Calculated properties

GGA-PBE predicts that orthorhombic NiCo8Fe2Mn (space group Cmm2) (-2.4% biaxial strain in the (001) plane) has a unit cell dimension a of 3.458 angstrom, a unit-cell edge length b of 10.37 angstrom, a lattice constant c of 7.334 angstrom, a crystallographic density Dx of 8.797 g/cm3, an average distance from each atom to its closest neighbor of 2.435 angstrom and a smallest first-neighbour distance of manganese of 2.472 angstrom. r²SCAN predicts that C54-TiSi2 has a unit cell dimension a of 4.784 angstrom, a unit-cell edge length b of 8.238 angstrom, a lattice constant c of 8.518 angstrom, a crystallographic density Dx of 4.117 g/cm3, an average distance from each atom to its closest neighbor of 2.528 angstrom and a smallest first-neighbour distance of silicon of 2.519 angstrom. When it is measured, a = 4.8, b = 8.27, c = 8.55 Å (quoted from Rosenkranz and Frommeyer, on the paper's own axes) and the density is 4150 kg/m³ (orthorhombic). GGA-PBEsol predicts that trigonal ordered In0.5Ga0.5N (space group P3m1) (-3% uniaxial strain along [11-20]) has a unit cell dimension a of 3.356 angstrom, a lattice constant c of 5.531 angstrom, a crystallographic density Dx of 6.682 g/cm3, an average distance from each atom to its closest neighbor of 1.983 angstrom, a smallest first-neighbour distance of indium of 2.094 angstrom and a longest In bond length in the first coordination shell of 2.166 angstrom. PBE+U predicts that orthorhombic VCaOF4 (space group Fdd2) has a unit cell dimension a of 10.17 angstrom, a unit-cell edge length b of 25.56 angstrom and a lattice constant c of 6.621 angstrom. GGA-PBEsol predicts that orthorhombic ordered Hf0.2Ti0.8N (space group Immm) has a unit cell dimension a of 3.021 angstrom, a unit-cell edge length b of 4.279 angstrom, a lattice constant c of 15.12 angstrom, a crystallographic density Dx of 7.479 g/cm3 and an average distance from each atom to its closest neighbor of 2.111 angstrom. PBE+U gives Mn9Co3O16 (space group P-4m2) a unit cell dimension a of 6.244 angstrom and a lattice constant c of 8.087 angstrom. GGA-PBE gives W3MoN4 (space group P3m1) a unit cell dimension a of 2.928 angstrom, a lattice constant c of 12.82 angstrom, a crystallographic density Dx of 12.28 g/cm3 and an average distance from each atom to its closest neighbor of 2.000 angstrom. GGA-PBEsol predicts that rhombohedral AlInZn3O6 (space group R3m) has a unit cell dimension a of 3.299 angstrom, a lattice constant c of 41.71 angstrom, a crystallographic density Dx of 5.500 g/cm3, an average distance from each atom to its closest neighbor of 1.976 angstrom, a smallest first-neighbour distance of indium of 1.922 angstrom and a longest In bond length in the first coordination shell of 1.922 angstrom. GGA-PBEsol predicts that monoclinic In2Au3Pd2Si3 (space group P2/m) has a unit cell dimension a of 6.287 angstrom, a unit-cell edge length b of 2.872 angstrom, a lattice constant c of 9.920 angstrom, a crystallographic density Dx of 10.58 g/cm3, an average distance from each atom to its closest neighbor of 2.569 angstrom and an interaxial angle β in the conventional cell of 101.6 degrees. GGA-PBEsol predicts that Ta3VO10 (space group Cm) has a unit cell dimension a of 10.58 angstrom, a unit-cell edge length b of 5.179 angstrom, a lattice constant c of 10.15 angstrom, a crystallographic density Dx of 5.128 g/cm3, an average distance from each atom to its closest neighbor of 1.846 angstrom and an interaxial angle β in the conventional cell of 118.6 degrees. r2SCAN+rVV10 gives CoPSe3 (space group R-3) (at 4 GPa) a unit cell dimension a of 6.113 angstrom, a lattice constant c of 17.04 angstrom, a crystallographic density Dx of 5.903 g/cm3, an average distance from each atom to its closest neighbor of 2.311 angstrom, a smallest first-neighbour distance of phosphorus of 2.223 angstrom and a longest P bond length in the first coordination shell of 2.320 angstrom. GGA-PBEsol gives rhombohedral ordered Ge2.5Si0.5N4 (space group R-3m) a unit cell dimension a of 5.764 angstrom, a lattice constant c of 14.10 angstrom, a crystallographic density Dx of 6.180 g/cm3, an average distance from each atom to its closest neighbor of 1.907 angstrom, a smallest first-neighbour distance of germanium of 1.872 angstrom and a longest Ge bond length in the first coordination shell of 1.991 angstrom. PBE+U gives Ba2NiGaF9 (space group P21) a unit cell dimension a of 5.706 angstrom, a unit-cell edge length b of 7.525 angstrom, a lattice constant c of 9.057 angstrom and an interaxial angle β in the conventional cell of 91.50 degrees. GGA-PBEsol gives BiScO3 (space group R3c) a unit cell dimension a of 5.709 angstrom, a lattice constant c of 14.30 angstrom, a crystallographic density Dx of 7.453 g/cm3 and an average distance from each atom to its closest neighbor of 2.105 angstrom. GGA-PBEsol predicts that PbSrFeBiO6 (space group F-43m) (at 3 GPa) (remark: not the ground state) has a unit cell dimension a of 8.067 angstrom, a crystallographic density Dx of 8.297 g/cm3, an average distance from each atom to its closest neighbor of 2.086 angstrom, a smallest first-neighbour distance of strontium of 2.857 angstrom, a longest Sr bond length in the first coordination shell of 2.857 angstrom and a volume strain εV of -2.233 %. PBE+D3(BJ) predicts that 1T-TaSe2 (-1.5% biaxial strain in the (0001) plane) has a unit cell dimension a of 3.387 angstrom, a lattice constant c of 6.193 angstrom, a crystallographic density Dx of 9.149 g/cm3, an average distance from each atom to its closest neighbor of 2.587 angstrom, a smallest first-neighbour distance of selenium of 2.587 angstrom and a longest Se bond length in the first coordination shell of 2.587 angstrom. Experimentally, unstrained TaSe2 (1T, P-3m1) has a = 3.477, c = 6.272 Å and a density of 8.569 g/cm³.